DFT results

ilmenite-type lithium metaniobate (space group R-3, #148), +2.4% (0001) biaxial strain, out-of-plane dimension fixed
functional: GGA-PBEsol
minimum optical phonon frequency ω_min at the Γ point (imaginary modes negative): 122.2 cm^-1

Ru4SbP (space group P4mm), on the lattice of Ru4AsP
functional: GGA-PBEsol
calculated energy gap: 0.00 eV

hexagonal diamond Si (space group P63/mmc), +1% uniaxial strain along [1-100]
functional: DFT-LDA
remark: without LO-TO splitting
ω_max(Γ): 513 cm^-1
lab value: unstrained Si (4-layer polytype, P63/mmc): highest zone-centre phonon 516 cm⁻¹ (powder, Raman at room temperature)

CdCoO2 (space group P-4m2, #115), -0.5% axial strain in the [110] direction
functional: MACE-MPA-0 (machine-learned potential)
total energy per atom referenced to zero strain: 0.042 meV/atom
axial stress under uniaxial loading (tensile positive): -0.188 GPa

cubic tungstic oxide, biaxial ε_∥ = +1%, (001) plane
functional: GGA-PBEsol
remark: doubtful
minimum optical phonon frequency ω_min at the Γ point (imaginary modes negative): -334.5 cm^-1

PtAu (space group Pm-3m, #221)
functional: GGA-PBE
B_0: 182 GPa

MnPdNi6 (space group P4/mmm, #123)
functional: PET-OMat-S (machine-learned potential)
V/N: 11.6 Å^3/atom

Ge2Sc2Se5 (space group P-3m1, #164)
functional: rev-vdW-DF2
V/N: 23.5 Å^3/atom

Cs5RbBr6 (space group P2/m, #10), in the unit cell of Cs5RbI6
functional: AM05
effective mass of electrons: 0.37 m_e

simple cubic elemental antimony, at p = 6 GPa
functional: DFT-LDA
V/N: 26.2 Å^3/atom
lab value: Sb (Pm-3m) at ambient pressure: volume 31.55 Å³/atom (diffraction)

Gd2CuO4 (space group I4/mmm)
functional: GGA-PBEsol
remark: doubtful
density of electronic states g(E) within roughly 0.2 eV on either side of the Fermi level: 0.111 states/eV per atom
spin polarization near the Fermi level: 14.37 %

cubic caesium silver indium chloride, biaxial ε_∥ = +3%, (001) plane
functional: GGA-PBEsol
effective mass of electrons: 0.32 m_e